Computed values

Crystal; Space group; System; Functional; Result; experiment
KAu3S2; R-3m; -; HSEsol; E_form -0.43 eV atom⁻¹; -
ThNi₂Be₂; No. 139; -; r²SCAN; E_form -0.26 eV atom⁻¹; -
CaYO₂(NO₂); No. 8; -; HSE; E_form -2.20 eV atom⁻¹; -
VMnB; Cmcm; -; GGA-PBE; "shear modulus of elasticity 157 GPa; Young's modulus (Y) 390 GPa"; -
TcAl₄; No. 8; -; r²SCAN; calculated E_g 0.00 eV; -
PdSiBr₇; No. 2; -; r²SCAN; "mass density 3.82 g/cm³; energy relative to competing phases 23 meV/atom; cohesive energy 2.66 eV atom⁻¹"; -
Cr₂ReO₆; No. 136; -; r²SCAN; E_form -2.13 eV atom⁻¹; -
BaSn; No. 63; -; r²SCAN; V/N 40.0 A^3/atom; volume 38.53 Å³/atom (diffraction)
SrCdMn₂O₆; No. 31; -; r2SCAN+U; "max. atomic moment 2.54 μB; saturation magnetic polarisation J_s 0.00 T; energy by which FM order is favored over the best competing order -9 meV per magnetic atom"; -
antimony pentoxide (Sb₂O₅); No. 216; -; r²SCAN; E_form -1.08 eV atom⁻¹; Sb2O5 (C2/c): formation enthalpy -971.9 kJ/mol (298 K)
rock-salt calcium selenide; No. 225; -; r²SCAN; E_form -2.32 eV atom⁻¹; formation enthalpy -368.2 kJ/mol (single crystal, 298 K)
Rb2HgBr4; P21; -; r2SCAN+rVV10; bulk elastic modulus 12 GPa; -
BaReO₄Cl; No. 82; -; r²SCAN; V/N 21.5 A^3/atom; -
AuInO2; R-3m; -; r2SCAN+rVV10; E_form -1.20 eV atom⁻¹; -
EuBeSiO₄; No. 173; -; r2SCAN+U, with Eu²⁺ and U = 5 eV; "bottom of the unoccupied 4f states (r2SCAN+U) 12.5 eV; highest filled 4f level in r2SCAN+U 2.1 eV"; -
Cs4Fe4O7F2; P-3; -; GGA-PBE; "mass density 4.03 g/cm³; energy relative to competing phases -17 meV/atom; cohesive energy 4.46 eV atom⁻¹"; -
vanadyl phosphate (VO(PO₄)); No. 129; -; r2SCAN+rVV10; "shear modulus of elasticity 49 GPa; Young's modulus (Y) 121 GPa"; -
MgMn₃CoNi₃; No. 166; -; r²SCAN; "mass density 7.11 g/cm³; cohesive energy 3.98 eV atom⁻¹; density of states at the Fermi level 0.18 per eV per atom"; -
strontium disulfide (SrS₂); No. 140; -; HSE06 with spin-orbit coupling; calculated E_g 2.34 eV; SrS2 (C2/c): band gap 2.47 eV (nanostructure, diffuse reflectance)
Mg₃BiSb; No. 156; -; HSE06+D3; calculated E_g 0.49 eV; -
KAcTe2; R-3m; -; HSE; calculated minimum direct band gap 2.98 eV; -
CoPt₃O₄; No. 15; -; r2SCAN+U; "mass density 12.48 g/cm³; energy relative to competing phases 224 meV/atom; density of states at the Fermi level 0.17 per eV per atom"; -
Ca₄Sb₂O; No. 11; -; r2SCAN+rVV10; magnetization M 0.00 μ_B/atom; -
NbPt₂; No. 63; no spin; GGA-PBE; V/N 16.3 A^3/atom; NbPt2 (Immm): volume 15.60 Å³/atom (diffraction)